Ga2AlInAs3Sb [Cm], +2% biaxial strain in the (100) plane | HSEsol+SOC | volume: 25.7 Å³ per atom
PtNiCuAl2 [Cm] | HSE06 | volume: 14.5 Å³ per atom
Cu2CdSnSe3Te [Cm] | r²SCAN | volume: 25.9 Å³ per atom
CaCdAsH [P63mc], +0.5% strain applied along the [11-20] axis | B1WC | volume: 19.7 Å³ per atom
black P [Cmce], -2.25% strain applied along the [100] axis | r2SCAN+D3(BJ) | volume: 19.3 Å³ per atom [expt.: unstrained P (Cmce): volume = 19.03 Å³/atom (293 K, diffraction)]
VRuCoSi3 [R3m] | r2SCAN+rVV10 | volume: 13.9 Å³ per atom
cubic CdSe [F-43m], (110) in-plane biaxial strain of +2% | PET-MAD-S 1.6 (machine-learned potential) | volume: 29.4 Å³ per atom [expt.: unstrained CdSe (P63mc): volume = 28.05 Å³/atom (diffraction)]
Al3PAs2 [Imm2] | BLYP+D3(BJ) | volume: 22.1 Å³ per atom
Zr3S2Se4 [R3], at 1.5 GPa | HSE06+D3 | volume: 23.7 Å³ per atom
Pb3CdS2Se2 [R3m], -4.5% strain applied along the [11-20] axis | HSE06 | volume: 26.5 Å³ per atom
In4Al2PSb5 [P3m1] | HSE06 | volume: 31.4 Å³ per atom
Ba2LuO3F [P4/nmm] | HSE06 | volume: 18.0 Å³ per atom
MgHfAuZn [F-43m] | PBEsol+SOC | volume: 17.4 Å³ per atom
In3GaAs4 [R3m] | PET-OMat-S (machine-learned potential) | volume: 28.2 Å³ per atom
Cd2HfO4 [C2/m], (001) in-plane biaxial strain of +1.5% | PET-MAD-S 1.6 (machine-learned potential) | volume: 13.7 Å³ per atom
Zr4GeSn3 [P-43m] | TM | volume: 32.7 Å³ per atom
Na3CuCl4 [I-42m] | PBEsol | volume: 26.1 Å³ per atom
Ta3Nb3As3Sb2P [C2], at 6 GPa | r²SCAN | volume: 17.8 Å³ per atom
KHClI [Pm] | MACE-MPA-0 (machine-learned potential) | volume: 38.5 Å³ per atom
As2GaN3 [P3m1] | PET-OMAD-S (machine-learned potential) | volume: 16.3 Å³ per atom
Ag3Au3TaNbS8 [C222] | r2SCAN-L | volume: 27.5 Å³ per atom
Cs3RbTe2 [P-4m2], at 0.5 GPa | LDA | volume: 50.2 Å³ per atom
Mg5Au3 [Cmmm] | HSE06 | volume: 18.5 Å³ per atom
Ga2AlB3N2P4 [Cm] | PBEsol | volume: 13.1 Å³ per atom
Ga3AlN4 [R3m], +1.6% strain applied along the [11-20] axis | GFN1-xTB (tight binding) | volume: 12.9 Å³ per atom
Ag4CuAl5 [P-6m2] | optB86b-vdW | volume: 16.0 Å³ per atom
IrAg7 [Fm-3m] | PBEsol | volume: 16.2 Å³ per atom
GaAlBAs3 [P3m1], (0001) in-plane biaxial strain of +3% | SOGGA11 | volume: 20.6 Å³ per atom
Ga8P7As [F-43m] | PET-MAD-S 1.6+D3(BJ) (machine-learned potential) | volume: 20.2 Å³ per atom
VPd [P4/nmm] | r²SCAN | volume: 14.1 Å³ per atom
Mg2Zn2S3Se [Pm], +0.8% strain applied along the [010] axis | r2SCAN-L | volume: 21.8 Å³ per atom
Cu3Ag [I4/mmm] | optB86b-vdW | volume: 13.1 Å³ per atom